Simulation summary

Rb6GaBAs4 (C2)
functional: PBEsol
calculated band gap: 1.10 eV

Ti₃Se₄ (C2/m, No. 12), external pressure of 6 GPa
functional: HSE06
calculated band gap: 0.00 eV
experiment: Ti3Se4 (C2/m) at ambient pressure: band gap 0 eV (metallic, no gap)

AlB2-type ZrB₂ (P6/mmm, No. 191), +1% [0001] uniaxial strain
functional: HSE06
calculated band gap: 0.00 eV

CCrMo (P3m1, No. 156)
functional: r2SCAN
calculated band gap: 0.00 eV

beta-BaCu₂S₂, +1.5% [110] uniaxial strain
functional: PBE0
calculated band gap: 1.61 eV
experiment: unstrained BaCu2S2 (phase not stated): band gap 2.3 eV

HgMg₄Se₂Te₃ (R3m, No. 160)
functional: HSE06
calculated band gap: 1.59 eV

PbMgSe₂ (Cm, No. 8)
functional: HSE06
calculated band gap: 1.60 eV

PtFe₁₅ (Pm3̄m, No. 221), -1% [001] uniaxial strain
functional: PBEsol+DMFT
calculated band gap: 0.00 eV

wolframite-type ZnWO₄
functional: HSEsol
calculated band gap: 4.26 eV

Co₂Pt₂Ni₃Al₇ (P4/mmm, No. 123), same cell size and shape as Ir₂Pt₂Ni₃Al₇
functional: r2SCAN
calculated band gap: 0.00 eV

alpha′-Ag3In (Pm-3m), -1.2% uniaxial strain along [110]
functional: SCAN
calculated band gap: 0.00 eV

UCu₄Al₈ (I4/mmm, No. 139)
functional: PBEsol+SOC
calculated band gap: 0.00 eV

Sn₅Pb₄Si₃ (P3m1, No. 156), -1.5% biaxial strain parallel to (112̄0)
functional: HSE06
calculated band gap: 0.00 eV

Zr₃S₄Te₂ (P3̄m1, No. 164)
functional: LDA
calculated band gap: 0.00 eV

Sr2BiSbO6 (R-3)
functional: B3PW91
calculated band gap: 3.77 eV

Sc₂PdCu (P4/mmm, No. 123)
functional: WC
calculated band gap: 0.00 eV

NiAgCuAl (Pmmm, No. 47)
functional: PBEsol+SOC
calculated band gap: 0.00 eV

AuPF₆ (Fm3̄m, No. 225)
functional: vdW-DF3-opt1
calculated band gap: 1.12 eV

TiSn₃S₇Se (R3m, No. 160), +1% [0001] uniaxial strain
functional: LAK
calculated band gap: 1.02 eV

Cd₂Hg₂ZnSe₅ (I4̄m2, No. 119), +2% [001] uniaxial strain
functional: B1WC
calculated band gap: 0.62 eV

Pb₈S₃Se₄Te (P4/mmm, No. 123)
functional: SCAN
calculated band gap: 0.23 eV

ScRhSnAl₄ (P4/mmm, No. 123)
functional: HSE06
calculated band gap: 0.00 eV

Cu₂In₂SnSb (R3m, No. 160)
functional: HSE06
calculated band gap: 0.00 eV

Sr2CdSb2 (Cmc21)
functional: HSE12s
calculated band gap: 1.18 eV